First-principles data

- Cs₂O(11-20) surface (R-3m), 8.5-Å-thick slab: r2SCAN electron affinity (EA) 1.05 eV; vs experiment: Cs2O (R-3m): electron affinity = 0.6 eV (n-type)
- Al₃CuPt (P3m1), substitutional Ag on the Pt site, doped at 1 in 9, biaxially strained by +2% in the (0001) plane: PBE substitutional energy 2.68 eV
- FeSb₂(001) surface (Pnnm), 6.2-Å-thick slab: PBEsol (remark: doubtful) electron work function 4.33 eV
- Nb₄C₃ (R3m): PBE density of states within about 0.2 eV of the Fermi energy 0.444 states/eV per atom
- ordered Sc₀.₆In₀.₄N(010) surface (Immm), 6.8-Å-thick slab: PET-MAD-S 1.6 (machine-learned potential) surface energy per unit area 1.19 J m-2
- Al₂Zn (P-3m1), substitutional Si on the Al site (next to 12 Al), 1/16 substitution: PBEsol substitutional energy 0.26 eV
- Au4Al (R-3m): r2SCAN density of states within about 0.4 eV of the Fermi energy 0.283 states/eV per atom
- HfTaSi2 (R-3m), (11-20) surface, 3.7 Å film: PBE density of states within about 0.2 eV of the Fermi energy 0.506 states/eV per atom
- scheelite-type SrMoO4 (I41/a), (001) surface, 9.1 Å film: r2SCAN surface energy per unit area 0.52 J m-2
- CdIn (P4/nmm): PBEsol theoretical energy band gap 0.00 eV
- KI (Pm-3m), (110) surface, 9.2 Å film: PBE0@PBE theoretical minimum direct energy gap 4.617 eV; vs experiment: bulk KI (Fm-3m): optical gap = 5.8 eV (lowest absorption peak)
- ordered CdSe₀.₅Te₀.₅(100) surface (Pmn2₁), 8.9-Å-thick slab: PBEsol+D3(BJ) electron affinity (EA) 3.90 eV